DFT results

Crystal, Symmetry, Case, Functional, Remark, Result, experimental value
orthorhombic Hf3O8Zr, "Pmm2, #25", "Y-on-Hf substitution (site 1 of 2), 1 of 6 replaced", SCAN, -, largest local spin magnetic moment μ_spin 0.097 Bohr magnetons, -
monoclinic HfSe4V, "C2/m, #12", "freestanding sheet, thickness 1 layer", HSE06, -, largest local spin magnetic moment μ_spin 1.663 Bohr magnetons, -
L12 FeNi3 (111) surface, -, 8.1 Å thick film, GGA-PBEsol, -, largest local spin magnetic moment μ_spin 2.888 Bohr magnetons, -
shandite Co3InS2Sn, -, "Sb-on-Sn substitution, 1 of 4 replaced", GGA-PBE, -, largest local spin magnetic moment μ_spin 0.094 Bohr magnetons, -
orthorhombic F8Mg3Zn, "Pmmm, #47", "neutral Mg vacancy defect (site 3 of 3), 36-atom simulation cell", r²SCAN, -, largest local spin magnetic moment μ_spin 0.370 Bohr magnetons, -
rhombohedral Bi2MnTe4, "R-3m, #166", "freestanding sheet, 2 layers thick", HSE06, -, largest local spin magnetic moment μ_spin 4.469 Bohr magnetons, -
rhombohedral CrSiTe3, "R-3, #148", "freestanding sheet, 2 layers thick", LDA, -, largest local spin magnetic moment μ_spin 2.828 Bohr magnetons, -
cubic EuPb3Te4, "Pm-3m, #221", -, GGA-PBE, -, largest local spin magnetic moment μ_spin 6.593 Bohr magnetons, -
trigonal As24Ga19GeIn4, "P3m1, #156", -, r²SCAN, doubtful, largest local spin magnetic moment μ_spin 0.046 Bohr magnetons, -
rhombohedral CrCuS2, "R3m, #160", -, GGA-PBE, -, largest local spin magnetic moment μ_spin 2.875 Bohr magnetons, "ordered moment = 2.37 μB (for Cr, by neutron diffraction)"
VMoO5, P4/n, "sheet, 1 layer", r²SCAN+D3(BJ), -, largest local spin magnetic moment μ_spin 0.629 Bohr magnetons, -
Zr3GeO8, I-42m, "In substituting for Zr (8-fold site), 1 in 6", BLYP, -, largest local spin magnetic moment μ_spin 0.077 Bohr magnetons, -
monoclinic AsCo8P3, "Pm, #6", -, GGA-PBEsol, -, largest local spin magnetic moment μ_spin 0.152 Bohr magnetons; ΔH_mix relative to Co2P (Pnma) and Co2As (Pnma) 5.547 meV atom⁻¹, -
CoCuAl2, P4/mmm, "(110) surface, 6.1 Å film", r²SCAN, doubtful, largest local spin magnetic moment μ_spin 1.185 Bohr magnetons, -
orthorhombic O8Sn3V, "Immm, #71", -, HSEsol, -, largest local spin magnetic moment μ_spin 1.002 Bohr magnetons, -
V2CoNiSi2, P-4m2, -, BLYP, -, largest local spin magnetic moment μ_spin 0.425 Bohr magnetons, -